| Formula | Symmetry | Case | Theory | Remark | Result | measured |
|---|---|---|---|---|---|---|
| MgCdCu2O4 | P4mm, #99 | under 7.5 GPa pressure | r²SCAN+rVV10 | - | DOS within ~0.2 eV of EF 0.251 states/eV per atom | - |
| NbO2 | I41/amd | +0.5% uniaxial strain along [110] | r2SCAN | - | DOS within ~0.2 eV of EF 0.240 states/eV per atom; energy difference ΔE with respect to the unstrained lattice 0.212 meV per atom; longitudinal stress in uniaxial tension (+) or compression (−) 1.234 GPa | - |
| epsilon-Ag3Sn | Pmmn, #59 | - | rSCAN | - | DOS within ~0.2 eV of EF 0.271 states/eV per atom | - |
| Mo (molybdenum) | Im-3m, #229 | - | PBEsol | - | DOS within ~0.2 eV of EF 0.615 states/eV per atom; avg. Fermi velocity vF 8.062 10⁵ m/s; Voigt–Reuss–Hill shear modulus 126.5 GPa; Young's modulus E in the Hill approximation 330.2 GPa; c11 497.2 GPa; c12 173.8 GPa | shear modulus 125.6 GPa (bcc, polycrystal, 298 K), Young's modulus 324 GPa (wire), C11 466.1 GPa (bcc, single crystal, 300 K), C12 163 GPa (body-centered cubic, quoted earlier experiment) |
| La2Cu2Mg | P4/mbm, #127 | - | r2SCAN | - | DOS within ~0.2 eV of EF 0.854 states/eV per atom | - |
| MnPtPdNi | Pmmm, #47 | - | PBEsol | - | DOS within ~0.2 eV of EF 0.953 states/eV per atom; avg. Fermi velocity vF 3.166 10⁵ m/s; spin polarisation of the electronic states near the Fermi level 7.84 %; maximum local spin moment 3.493 μ_B | - |
| SnSeTe | P6_3mc, #186 | - | vdW-DF-C09 | - | DOS within ~0.2 eV of EF 0.623 states/eV per atom | - |
| Ge2SbGaTe5 | P3m1 | -1.5% biaxial strain in the (0001) plane, other dimensions held | rev-vdW-DF2 | - | DOS within ~0.2 eV of EF 0.308 states/eV per atom; energy difference ΔE with respect to the unstrained lattice 4.700 meV per atom; average of the two in-plane principal stresses (tension taken as positive) -1.646 GPa | - |
| Fe2PdPtNi4 | Pmm2, #25 | - | PBEsol | - | DOS within ~0.2 eV of EF 0.822 states/eV per atom; spin polarisation of the electronic states near the Fermi level -61.17 %; maximum local spin moment 3.000 μ_B | - |
| TaAlAs | C2, #5 | - | PBE | - | DOS within ~0.2 eV of EF 0.482 states/eV per atom | - |
| PdPtTe2 | P-3m1, #164 | under 4 GPa pressure | PBEsol | - | DOS within ~0.2 eV of EF 0.510 states/eV per atom | - |
| fcc indium | - | - | LDA | - | DOS within ~0.2 eV of EF 0.472 states/eV per atom; avg. Fermi velocity vF 13.68 10⁵ m/s | - |
| kappa-Co3AlC | - | - | PBE | doubtful | DOS within ~0.2 eV of EF 0.502 states/eV per atom | - |
| AuAg3Sn4 | C2/m, #12 | - | r2SCAN | - | DOS within ~0.2 eV of EF 0.369 states/eV per atom | - |
| ZrW2NbC4 | Pmm2, #25 | under 5 GPa pressure | revPBE | - | DOS within ~0.2 eV of EF 0.588 states/eV per atom | - |
| TaN (tantalum mononitride) | P6_3/mmc, #194 | fixed MoN cell | r2SCAN | - | DOS within ~0.2 eV of EF 0.255 states/eV per atom | - |